Calculations on BaPbHf2(BO3)4 [R32] with r2SCAN meta-GGA yield a mean atomic volume of 13 A^3/atom.

Calculations on Cs3AgAl4O8 [Pca2_1] with r2SCAN meta-GGA yield a mean atomic volume of 16 A^3/atom.

With vdW-DF3-opt2, we obtain for LuS2 [P4/nmm] a mean atomic volume of 18 A^3/atom.

Calculations on CH [P-3m1] with r²SCAN+rVV10 yield a mean atomic volume of 6 A^3/atom.

Calculations on KNaCu6S4 [R-3m] with r²SCAN+rVV10 yield a mean atomic volume of 22 A^3/atom.

With r2SCAN meta-GGA, we obtain for Nb5Cu2Si [I4/mcm] a mean atomic volume of 16 A^3/atom.

Calculations on antimony oxychloride [R-3] with r²SCAN+rVV10 yield a mean atomic volume of 24 A^3/atom. Experimentally, SbOCl (P21/c) has a volume of 22.66 Å³/atom (diffraction).

With r2SCAN meta-GGA, we obtain for MgAl2Ta2O9 [Cc] a mean atomic volume of 10 A^3/atom.

With r2SCAN meta-GGA, we obtain for Y3Ta3OsIr4PtSb6 [P-62m] a mean atomic volume of 20 A^3/atom.

Calculations on Rb3CuAu3 [Cmcm] with r²SCAN+rVV10 yield a mean atomic volume of 29 A^3/atom.

Calculations on Mn2TiO6 [P1] with r²SCAN+U yield a mean atomic volume of 10 A^3/atom.

Calculations on zirconium diboride [Cmmm] with r2SCAN meta-GGA yield a mean atomic volume of 10 A^3/atom. When ZrB2 (P6/mmm) is measured, the volume is 10.18 Å³/atom (diffraction).

With r2SCAN meta-GGA, we obtain for Cu2Pt4SiB2S10 [P222_1] a mean atomic volume of 17 A^3/atom.

With r2SCAN meta-GGA, we obtain for TaRe3C2 [P-6m2] a mean atomic volume of 12 A^3/atom.

Calculations on aluminum diboride [R-3m] with r2SCAN meta-GGA yield a mean atomic volume of 9 A^3/atom.

Calculations on RbMn8As4Te2 [I4/mmm] with r2SCAN meta-GGA yield a mean atomic volume of 24 A^3/atom.